Calculated properties

We ran the study of a defect (r²SCAN+rVV10, along one configuration coordinate) on a Cd dopant on an In site in monoclinic indium gallium telluride In<sub>2</sub>Ga<sub>7</sub>Te<sub>9</sub> (C2/m, #12) and found that its width of the acceptor-related luminescence band at room temperature is 0.21 eV and its total Huang-Rhys (HR) factor of the defect centre is 7.2.
We ran r²SCAN on rhombohedral B<sub>3</sub>O<sub>6</sub>Sb (R3, #146) and found that its shear modulus is 25 GPa and its Young's modulus E is 57 GPa.
We ran r²SCAN on CuZn2GaS4 (I-42m) and found that its ΔH<sub>f</sub> is -0.84 eV per atom.
When Na2Sn(SH)6 (R-3) is calculated with r²SCAN+rVV10, the shear modulus is 9 GPa and the Young's modulus E is 23 GPa.
We ran r²SCAN+rVV10 on rhombohedral As<sub>2</sub>Ge<sub>4</sub>Te<sub>7</sub> (R-3m, #166) and found that its ΔH<sub>f</sub> is -0.01 eV per atom.
When rhombohedral zirconium telluride Zr<sub>4</sub>Te<sub>9</sub> (R-3m, #166) is calculated with r²SCAN+rVV10, the exfoliation energy normalised by in-plane area is 24.5 meV/Å^2 and the E<sub>exf</sub> (no vdW term) is 8.6 meV/Å^2.
We ran HSE on K2TiO2(O2) (C2221) and found that its net magnetic moment μ is 0.00 Bohr magnetons per atom.
When NdCu3Ni4O12 (R-3, rhombohedral) is calculated with r²SCAN, the mean atomic volume is 9.5 Å³/atom.
We ran r²SCAN on Na2Hf9N12 (C2/m) and found that its net magnetic moment μ is 0.00 Bohr magnetons per atom.
When AgCuSb2S4 (P21/m) is calculated with r²SCAN+D4, the theoretical density is 5.13 g/cm3 and the E<sub>compound</sub> − E<sub>competing</sub> phases is 14 meV/atom.
We ran r²SCAN on Ba3Bi2Zn2Sc2O5 (I4/mmm) and found that its mean atomic volume is 19.7 Å³/atom.
We ran r²SCAN on the (0001) surface of Hf10Ga7 (P-31m) and found that its γ<sub>surf</sub> is 1.92 J m⁻².
We ran r²SCAN on monoclinic Fe-Pd compound Fe<sub>2</sub>Pd<sub>5</sub> (C2/c, #15) and found that its maximum on-site magnetic moment is 3.48 Bohr magnetons, its J<sub>s</sub> is 0.96 T, its magnitude of the spin polarisation P at the Fermi energy is 66 % and its FM stabilisation energy against the most favourable competing order is 47 meV per magnetic atom.
We ran HSE06 with spin-orbit coupling on tetragonal ordered CuI<sub>0.5</sub>Br<sub>0.5</sub> (I-42d, #122) and found that its difference between the direct and fundamental band gaps (HSE06+SOC) is 0.00 eV and its E<sub>g</sub>(HSE06) − E<sub>g</sub>(HSE06+SOC) is 0.14 eV.
When cubic lanthanum copper arsenide La<sub>3</sub>Cu<sub>3</sub>As<sub>4</sub> (I-43d, #220) is calculated with HSE, the computed minimum direct band gap is 0.92 eV and the computed fundamental gap including spin–orbit effects is 0.86 eV.
We ran HSE on monoclinic lanthanum lutetium titanium oxide LaLuTiO<sub>5</sub> (P2<sub>1</sub>/c, #14) and found that its ΔH<sub>f</sub> is -3.48 eV per atom.
When a (10-1)-oriented surface of monoclinic copper nickel telluride CuNi<sub>3</sub>Te<sub>4</sub> (C2/m, #12) (spin-restricted) is calculated with r²SCAN+rVV10, the γ<sub>surf</sub> is 0.38 J m⁻².
We ran r²SCAN on hexagonal thorium germanide ThGe (P6<sub>3</sub>/mmc, #194) and found that its theoretical density is 8.89 g/cm3, its E<sub>compound</sub> − E<sub>competing</sub> phases is 37 meV/atom, its cohesive energy (E<sub>coh</sub>) is 5.78 eV per atom and its density of states at the Fermi energy is 0.24 per eV per atom. Experimentally, ThGe (Fm-3m) has a density of 9.17 g/cm³ (theoretical).
We ran GGA-PBEsol on tetragonal praseodymium ruthenium silicide PrRuSi (P4/nmm, #129) and found that its K<sub>0</sub> is 86 GPa.
We ran r²SCAN on monoclinic strontium magnesium cadmium phosphide SrMgCdP<sub>2</sub> (P2<sub>1</sub>/m, #11) and found that its optical dielectric constant calculated with r2SCAN is 8.04.
We ran r²SCAN on orthorhombic GeKNaO<sub>5</sub>Ti (Cmme, #67) and found that its shear modulus is 41 GPa and its Young's modulus E is 106 GPa.
When tetragonal As<sub>2</sub>In<sub>3</sub>KSe<sub>2</sub> (I-4m2, #119) is calculated with r²SCAN+rVV10, the K<sub>0</sub> is 40 GPa.
We ran r²SCAN on a (22-1)-oriented surface of monoclinic GaMoNO<sub>5</sub>Sr<sub>2</sub> (Cc, #9) and found that its γ<sub>surf</sub> is 0.60 J m⁻².
We ran evGW0 from r²SCAN on orthorhombic HgLi<sub>2</sub>O<sub>4</sub>Si (Pmn2<sub>1</sub>, #31) and found that its minimum direct band gap (evGW0) is 4.65 eV.
When hexagonal iron gallium telluride Fe<sub>2</sub>GaTe (P-62m, #189) is calculated with r²SCAN, the shear modulus is 15 GPa and the Young's modulus E is 40 GPa.
When rhombohedral As<sub>2</sub>Ga<sub>2</sub>Mg<sub>6</sub>Se<sub>5</sub> (R-3m, #166) is calculated with r²SCAN, the optical dielectric constant calculated with r2SCAN is 7.88.
When bixbyite-type aluminium oxide is calculated with HSE, the mean atomic volume is 8.7 Å³/atom. Experiment gives Al2O3 (R-3c) a volume of 8.53 Å³/atom (diffraction).
We ran r²SCAN on triclinic magnesium zinc tin nitride Mg<sub>63</sub>Zn<sub>8</sub>SnN<sub>48</sub> (P1, #1) and found that its theoretical density is 3.15 g/cm3 and its cohesive energy (E<sub>coh</sub>) is 3.70 eV per atom.
When G-phase Ge<sub>7</sub>Ni<sub>16</sub>Sc<sub>6</sub> is calculated with r²SCAN, the K<sub>0</sub> is 162 GPa.
We ran r²SCAN on rhombohedral aluminium sulphide (Al<sub>2</sub>S<sub>3</sub>) (R-3c, #167) and found that its theoretical density is 2.89 g/cm3 and its cohesive energy (E<sub>coh</sub>) is 4.42 eV per atom. Experimentally, Al2S3 (R-3c) has a density of 2.36 g/cm³ (γ). Experimentally, Al2S3 (P61) has a cohesive energy of 4.59 eV per atom (heats of formation).
When La2MgSiO6 (R-3) is calculated with r²SCAN, the ΔH<sub>f</sub> is -3.45 eV per atom.
When NaLiSc2Te4 (Cccm) is calculated with HSE, the computed minimum direct band gap is 1.26 eV and the computed fundamental gap including spin–orbit effects is 0.94 eV.